First-principles data

monazite-type anhydrous calcium sulfate, neutral O vacancy (V_O) (site 3 of 4), 24-atom supercell
functional: r²SCAN
calculated largest eigenvalue gap in the neighborhood of the Fermi level: 5.934 eV
calculated ε(lowest unoccupied) − ε(highest occupied): 5.934 eV

delafossite LaCuO2 [R-3m], Cd substituting for La, 1 in 8
functional: r²SCAN+D3(BJ)-ATM
calculated largest eigenvalue gap in the neighborhood of the Fermi level: 2.631 eV
calculated ε(lowest unoccupied) − ε(highest occupied): 0.000 eV

Ga7P4Sb3 [Cm, monoclinic]
functional: HISS
calculated largest eigenvalue gap in the neighborhood of the Fermi level: 0.332 eV
calculated ε(lowest unoccupied) − ε(highest occupied): 0.332 eV

beta-GaS [P63/mmc]
functional: DD-RSH-CAM
calculated largest eigenvalue gap in the neighborhood of the Fermi level: 2.621 eV
calculated ε(lowest unoccupied) − ε(highest occupied): 2.621 eV
measured: band gap 2.58 eV (2H beta layered hexagonal, 300 K, optical absorption)

Ga7BAs4Sb4 [Amm2]
functional: HSE
calculated largest eigenvalue gap in the neighborhood of the Fermi level: 0.764 eV
calculated ε(lowest unoccupied) − ε(highest occupied): 0.764 eV

CaO6PbSn2 [Amm2, orthorhombic], neutral antisite Pb on the Sn sublattice (Pb_Sn), 30-atom supercell
functional: HSE
calculated largest eigenvalue gap in the neighborhood of the Fermi level: 2.760 eV
calculated ε(lowest unoccupied) − ε(highest occupied): 2.760 eV

wurtzite zinc monoselenide [P63mc, hexagonal], Te replacing Se (Te_Se), on 1 of 18 sublattice sites
functional: r²SCAN+D3(BJ)-ATM
calculated largest eigenvalue gap in the neighborhood of the Fermi level: 1.894 eV
calculated ε(lowest unoccupied) − ε(highest occupied): 1.894 eV
measured: undoped ZnSe (wurtzite, P63mc): band gap 2.8 eV (300 K, direct)

pyrochlore-type indium pyrosilicate, As replacing O (As_O) (4-fold site), on 1 of 28 sublattice sites
functional: DFT-LDA
calculated largest eigenvalue gap in the neighborhood of the Fermi level: 0.796 eV

AlInPSb [P1, triclinic]
functional: HSE
calculated largest eigenvalue gap in the neighborhood of the Fermi level: 0.664 eV
calculated ε(lowest unoccupied) − ε(highest occupied): 0.664 eV

Ga2Mg3N8Si3 [P-4, tetragonal], Ni replacing Ga (Ni_Ga) (site 1 of 2), on 1 of 4 sublattice sites
functional: DSH
calculated largest eigenvalue gap in the neighborhood of the Fermi level: 4.212 eV
calculated ε(lowest unoccupied) − ε(highest occupied): 4.212 eV
total spin magnetic moment of the cell: 3 Bohr magnetons
largest atomic spin magnetic moment: 2.259 Bohr magnetons

Cd3MgTe4 [Amm2, orthorhombic], S replacing Te (S_Te) (next to 2 Cd and 2 Mg), on 1 of 16 sublattice sites
functional: HSE
calculated largest eigenvalue gap in the neighborhood of the Fermi level: 1.830 eV
calculated ε(lowest unoccupied) − ε(highest occupied): 1.830 eV

manganese(IV) chloride [P2/c, monoclinic], neutral Cl self-interstitial (Cl_i), 30-atom supercell
functional: HSE
calculated largest eigenvalue gap in the neighborhood of the Fermi level: 1.421 eV
calculated ε(lowest unoccupied) − ε(highest occupied): 1.421 eV
total spin magnetic moment of the cell: 19 Bohr magnetons
largest atomic spin magnetic moment: 3.746 Bohr magnetons

LiNbO3-type nickel titanium trioxide
functional: BEEF-vdW
remark: not the ground state
calculated largest eigenvalue gap in the neighborhood of the Fermi level: 0.956 eV
calculated ε(lowest unoccupied) − ε(highest occupied): 0.956 eV

orthorhombic magnesium silicon nitride, Re replacing Mg (Re_Mg), doped with 25% rhenium
functional: r²SCAN0
remark: doubtful
calculated largest eigenvalue gap in the neighborhood of the Fermi level: 2.323 eV
measured: undoped MgSiN2 (Pna21): band gap 5.6 eV (X-ray emission and absorption)

As7Ga8P [Fmm2, orthorhombic], neutral antisite As on the Ga sublattice (As_Ga) (site 2 of 4), 32-atom supercell
functional: HSE
calculated largest eigenvalue gap in the neighborhood of the Fermi level: 0.555 eV
calculated ε(lowest unoccupied) − ε(highest occupied): 0.555 eV

Al2Bi2O7Sr [R32, rhombohedral], Si replacing Al (Si_Al), on 1 of 8 sublattice sites
functional: HSE
calculated largest eigenvalue gap in the neighborhood of the Fermi level: 3.759 eV
largest atomic spin magnetic moment: 0.108 Bohr magnetons

Hf4S7Se, 2D sheet
functional: SCAN+rVV10
calculated largest eigenvalue gap in the neighborhood of the Fermi level: 1.240 eV
calculated ε(lowest unoccupied) − ε(highest occupied): 1.240 eV

CdInSbTe [R3m]
functional: TASK
calculated largest eigenvalue gap in the neighborhood of the Fermi level: 0.849 eV
calculated ε(lowest unoccupied) − ε(highest occupied): 0.849 eV

AlBNP [P3m1], Zn substituting for B, 1 in 9
functional: r²SCAN
remark: doubtful: the moment doesn't fit the electron count, so bands are partly filled on this k-mesh
calculated largest eigenvalue gap in the neighborhood of the Fermi level: 1.139 eV
calculated ε(lowest unoccupied) − ε(highest occupied): 0.000 eV

BrClRbTl [P4/mmm, tetragonal], neutral Tl vacancy (V_Tl), 32-atom supercell
functional: HSE
calculated largest eigenvalue gap in the neighborhood of the Fermi level: 3.735 eV
calculated ε(lowest unoccupied) − ε(highest occupied): 0.000 eV

S2SeZn3 [P63mc, hexagonal], P replacing S (P_S) (site 1 of 2), on 1 of 16 sublattice sites
functional: HSE
calculated largest eigenvalue gap in the neighborhood of the Fermi level: 2.585 eV
calculated ε(lowest unoccupied) − ε(highest occupied): 0.000 eV

MgTe7Zn6 [R3m, rhombohedral]
functional: HSE
calculated largest eigenvalue gap in the neighborhood of the Fermi level: 2.344 eV
calculated ε(lowest unoccupied) − ε(highest occupied): 2.344 eV

MgO9Sr3V2 [P-3m1, trigonal], Mo replacing vanadium (Mo_V), on 1 of 6 sublattice sites
functional: HSE
calculated largest eigenvalue gap in the neighborhood of the Fermi level: 1.758 eV
calculated ε(lowest unoccupied) − ε(highest occupied): 0.687 eV
total spin magnetic moment of the cell: 1 Bohr magnetons
largest atomic spin magnetic moment: 0.824 Bohr magnetons

palladium phosphide sulfide [Pbcn, orthorhombic], Se replacing S (Se_S), on 1 of 16 sublattice sites
functional: HSE06+D3(BJ)
remark: doubtful: the cell isn't fully relaxed
calculated largest eigenvalue gap in the neighborhood of the Fermi level: 1.702 eV
calculated ε(lowest unoccupied) − ε(highest occupied): 1.702 eV
measured: undoped PdPS (Pbcn): optical gap 1.38 eV (single crystal, 298 K, optical transmission)